We ran r2SCAN meta-GGA on Se substituting for I in γ-CuI (F-43m) (1 in 16) and found that its calculated widest gap near the Fermi level is 1.676 eV and its calculated gap between filled and empty levels is 0.000 eV. In experiments on undoped CuI (F-43m), the band gap is 3.0 eV (approximate).
When Se at the O position in beta-TeO₃ (1/24 substitution) is calculated with HSE06 hybrid DFT, the calculated widest gap near the Fermi level is 1.174 eV and the calculated gap between filled and empty levels is 0.650 eV. As measured, undoped TeO3 (VF3-type rhombohedral (phase I, beta-TeO3), R-3c) has a band gap of 3.25 eV (powder).
When a neutral O vacancy defect (site 3 of 3) in Gd₂Si₂O₇ (C2/m, #12) (33-atom supercell) is calculated with DD-r2SCANH, the calculated widest gap near the Fermi level is 5.101 eV, the calculated gap between filled and empty levels is 5.101 eV, the net spin moment of the cell is 42 μB and the largest spin moment on one atom is 6.955 μB.
When Pb substituting for In in InAl7As8 (Pmm2) (1 in 4) is calculated with HSE06 hybrid DFT, the calculated widest gap near the Fermi level is 1.267 eV and the calculated gap between filled and empty levels is 0.000 eV.
We ran r2SCAN meta-GGA on Sn at the Si position in pyrite-type SiN₂ (1/16 substitution) and found that its calculated widest gap near the Fermi level is 5.261 eV and its calculated gap between filled and empty levels is 5.261 eV.
We ran HSE06 hybrid DFT on Sr₃Al₂P₄ (C2/c, #15) and found that its calculated widest gap near the Fermi level is 1.974 eV and its calculated gap between filled and empty levels is 1.974 eV.
We ran HSE06 hybrid DFT on Bi at the Ge position in Zr₂TiGeO₈ (P2, #3) (1/4 substitution) and found that its calculated widest gap near the Fermi level is 1.840 eV, its calculated gap between filled and empty levels is 1.087 eV, its net spin moment of the cell is 1 μB and its largest spin moment on one atom is 0.170 μB.
We ran HSE06 hybrid DFT on a neutral Sb-on-In antisite (site 2 of 3) in In5Al2Sb7 (P1) (42-atom cell) (remark: doubtful) and found that its calculated widest gap near the Fermi level is 0.418 eV.
We ran DD-RSH-CAM on a neutral O vacancy (6-fold site) in Mg6SiO8 (Fm-3m) (60-atom cell) and found that its calculated widest gap near the Fermi level is 5.488 eV and its calculated gap between filled and empty levels is 5.488 eV.
When a neutral Nb vacancy in NbOBr3 (P-421m) (40-atom cell) is calculated with GW (G₀W₀@r2SCAN), the calculated widest gap near the Fermi level is 2.486 eV and the calculated gap between filled and empty levels is 2.486 eV.
We ran GW (G₀W₀@r2SCAN) on Ga₃Al₄N₇ (R3m, #160) and found that its calculated widest gap near the Fermi level is 4.395 eV and its calculated gap between filled and empty levels is 4.395 eV.
When CaAu₂O₄ (I4₁/a, #88) is calculated with DFT-LDA, the calculated widest gap near the Fermi level is 1.735 eV and the calculated gap between filled and empty levels is 1.735 eV.
When Ir substituting for Mo in 2H-MoS2 (P63/mmc) (1 in 8) is calculated with HSE06+D3(BJ), the calculated widest gap near the Fermi level is 0.570 eV and the calculated gap between filled and empty levels is 0.000 eV.
We ran GW (G₀W₀@r2SCAN) on MgBeSi2As4 (I-4) and found that its calculated widest gap near the Fermi level is 1.693 eV and its calculated gap between filled and empty levels is 1.693 eV.
We ran LDA+U on Mg substituting for Sn in chalcopyrite ZnSnP2 (I-42d) (1 in 10) and found that its calculated widest gap near the Fermi level is 0.913 eV and its calculated gap between filled and empty levels is 0.000 eV. In experiments on undoped ZnSnP2 (chalcopyrite, I-42d), the band gap is 1.6 eV.
When P substituting for As (site 1 of 2) in Al5As2Sb3 (Cm) (1 in 6) is calculated with DD-PBE0, the calculated widest gap near the Fermi level is 1.496 eV and the calculated gap between filled and empty levels is 1.496 eV.
We ran GGA-PBEsol on a neutral Ge antisite on the Ni site in Ti₂PtNiGe₂ (P-4m2, #115) (24-atom supercell) (remark: doubtful: the moment doesn't fit the electron count, so bands are partly filled on this k-mesh) and found that its calculated widest gap near the Fermi level is 0.297 eV and its calculated gap between filled and empty levels is 0.000 eV.
When Ga at the In position in InTaO₄ (Pnc2, #30) (1/4 substitution) is calculated with rev-vdW-DF2, the calculated widest gap near the Fermi level is 3.500 eV and the calculated gap between filled and empty levels is 3.500 eV.
We ran HSE06+D3(BJ) on BiN₉ (P-1, #2) and found that its calculated widest gap near the Fermi level is 3.277 eV and its calculated gap between filled and empty levels is 3.277 eV.
We ran HSE06 hybrid DFT on Sn at the Al position in CaAl₂B₂O₇ (R32, #155) (1/8 substitution) (remark: doubtful) and found that its calculated widest gap near the Fermi level is 2.320 eV.
We ran HSEsol on N at the O position (next to 1 H and 1 Se) in KHSeO₃ (P-1, #2) (1/12 substitution) and found that its calculated widest gap near the Fermi level is 2.938 eV, its calculated gap between filled and empty levels is 2.424 eV, its net spin moment of the cell is 1 μB and its largest spin moment on one atom is 0.601 μB.
When Te at the Cd position in CdSnP₂ chalcopyrite (1/8 substitution) is calculated with MVS, the calculated widest gap near the Fermi level is 1.142 eV and the calculated gap between filled and empty levels is 1.142 eV. Experiment gives undoped CdSnP2 (chalcopyrite, I-42d) a band gap of 1.17 eV (direct, lowest interband transition A).
We ran GGA-PBEsol on Al4P2AsSb (Amm2) and found that its calculated widest gap near the Fermi level is 0.373 eV and its calculated gap between filled and empty levels is 0.373 eV.
We ran r2SCAN meta-GGA on Ni at the Li position (site 1 of 2) in Li₂PbGeCl₆ (R3, #146) (1/6 substitution) (remark: doubtful: the run may have ended in a false, metastable or unconverged electronic or spin state) and found that its calculated widest gap near the Fermi level is 1.597 eV and its calculated gap between filled and empty levels is 0.000 eV.
When a neutral Ga vacancy (site 6 of 7) in Ga7P3As3Sb (Cm) (42-atom cell) is calculated with HISS (remark: doubtful), the calculated widest gap near the Fermi level is 0.257 eV, the net spin moment of the cell is 1 μB and the largest spin moment on one atom is 0.393 μB.
We ran HSE06 hybrid DFT on Se at the Te position in Sc₂MnTeO₈ (Cmmm, #65) (1/4 substitution) and found that its calculated widest gap near the Fermi level is 2.187 eV, its calculated gap between filled and empty levels is 2.187 eV, its net spin moment of the cell is 12 μB and its largest spin moment on one atom is 2.785 μB.
We ran revM11 on ZnSnAsSb (Cc) and found that its calculated widest gap near the Fermi level is 4.076 eV and its calculated gap between filled and empty levels is 4.076 eV.
We ran r2SCAN meta-GGA on Se at the O position in Sr₄IrO₆ (R-3c, #167) (1/24 substitution) and found that its calculated widest gap near the Fermi level is 1.736 eV and its calculated gap between filled and empty levels is 0.158 eV.
When Sb at the Ge position (site 8 of 11) in ordered Ge₀.₆₈₇₅Si₀.₃₁₂₅ (Cm, #8) (1/33 substitution) is calculated with WC (remark: doubtful), the calculated widest gap near the Fermi level is 0.225 eV.
When Cl at the F position (site 3 of 4) in BaMgF₄ (Cmc2₁, #36) (12.5% Cl substitution) is calculated with PBEsol+D3, the calculated widest gap near the Fermi level is 5.702 eV and the calculated gap between filled and empty levels is 5.702 eV. Experiment gives undoped BaMgF4 (Cmc21) an optical gap of 9.5 eV (absorption onset from transmission and excitation spectra).
When Na at the Si position in β-cristobalite SiO₂ (I-42d, #122) (1/16 substitution) is calculated with HSE06 hybrid DFT, the calculated widest gap near the Fermi level is 4.723 eV, the calculated gap between filled and empty levels is 0.256 eV, the net spin moment of the cell is 3 μB and the largest spin moment on one atom is 0.549 μB. Measurements on undoped SiO2 (phase not stated) find a band gap of 9.0 eV (300 K).
We ran HISS on Ti at the Cr position in a sheet of CrI₃ (1/8 substitution) (remark: doubtful) and found that its calculated widest gap near the Fermi level is 2.304 eV.